DFT results

vdW-DF-cx run on A15 GaNb3 (space group Pm-3n) (remark: doubtful: it includes the strain energy of another functional's geometry) finished: energy of formation = -0.18 eV/atom
PET-OMat-S (machine-learned potential) run on klockmannite cupric selenide (remark: doubtful: it includes the strain energy of another functional's geometry) finished: energy of formation = -0.11 eV/atom; vs observed: formation enthalpy = -39.6 kJ/mol (at 298 K, by calorimetry)
DFT-LDA run on Fe2Ni (space group Fd-3m) (remark: doubtful: it includes the strain energy of another functional's geometry) finished: energy of formation = 0.25 eV/atom
MACE-MPA-0 (machine-learned potential) run on CaO6PtSr3 (space group R-3c) finished: energy of formation = -2.46 eV/atom
WC run on TaNbP2 (space group R-3m) (remark: doubtful: it includes the strain energy of another functional's geometry) finished: energy of formation = -0.61 eV/atom
DFT-LDA run on InO8Si2V (space group I-4m2) finished: energy of formation = -2.45 eV/atom
DFT-LDA run on ordered Ga0.5Al0.5N (space group F-43m) (remark: doubtful: it includes the strain energy of another functional's geometry) finished: energy of formation = -1.18 eV/atom
PBE+D3(BJ) run on caesium dihydrogen arsenate (space group P21) finished: energy of formation = -1.32 eV/atom
DFT (PBEsol) run on BaI4Li2 (space group P-42m) finished: energy of formation = -1.54 eV/atom
DFT (PBE) run on Ni2Pr4SbTb (space group I4/mcm) finished: energy of formation = -0.47 eV/atom
vdW-DF2 run on Al2GaP3 (space group P-3m1) finished: energy of formation = -0.20 eV/atom
DFT (PBE) run on Sc2Ni2Al (space group P4/mbm) finished: energy of formation = -0.55 eV/atom
rSCAN run on tin monocarbide (space group P3m1) (remark: doubtful: it includes the strain energy of another functional's geometry) finished: energy of formation = 0.77 eV/atom
DFT (PBEsol) run on AuGaTe2 (space group I4/mcm) (remark: doubtful: it includes the strain energy of another functional's geometry) finished: energy of formation = 0.11 eV/atom
PET-OMat-S (machine-learned potential) run on Bi2Te (space group P-3m1) (remark: doubtful: it includes the strain energy of another functional's geometry) finished: energy of formation = -0.09 eV/atom
r²SCAN+D3(BJ) run on BaBiIO2 (space group Cmcm) finished: energy of formation = -2.13 eV/atom